Calculated properties

formula	space group	system	measured	method	remark	calculated energy band gap [eV]
cadmium tin iodide CdSnI4	-	2D slab, keeping the PbSnI4 lattice	-	HSE	-	2.79
Ga3P2N	Cc, no. 9	-	-	GGA-PBE	-	1.19
Ba2TiMoO6	I4/mmm	on the lattice of Sr2TiMoO6	-	HSE	-	0.00
SnSb2O6	R3	R3 order with 35% unlike pairs	-	r²SCAN	-	0.98
lithium magnesium iodide Li6MgI8	Fm-3m, no. 225	-	-	HSE06@PBE	-	4.40
tantalum titanium silicide TaTi3Si4	Pmmm, no. 47	under an applied pressure of 4.5 GPa	-	LAK	-	0.00
MnBiFe2O6	R3	at 3 GPa	-	GGA-PBE	-	0.00
LiScS2	P-6m2	-	-	HSE03	-	1.78
PbZrO3 (lead zirconium oxide)	P4mm, no. 99	-	-	HSEsol	-	3.14
W2Mo2Se3STe4	-	sheet, +1.5% biaxial strain in its plane	-	HSE06@PBE	-	1.53
lonsdaleite silicon	-	-	band gap = 1.2 eV (4-layer polytype, optical transmission)	HSE	-	1.00
Pb5OS4	I4/mmm	-	-	LDA	-	0.00
MgCdZn2Si2O8	C2	-1.5% biaxial strain in the (010) plane, other dimensions held	-	PBE0@PBE	-	5.30
In4O4SeS	P-6m2, no. 187	ε_biax = +0.5% in the (0001) plane	-	PBE0	-	0.73
CaCu2GeSe4	I-4	on the lattice of CaCu2SnSe4	-	PBE+D3	doubtful: the gap is so narrow that the bands may be crossed or inverted	0.07
Ga2PAs	P3m1	-	GaP0.5As0.5 (alloy, F-43m): band gap = 2.05 eV	PBE0	-	2.31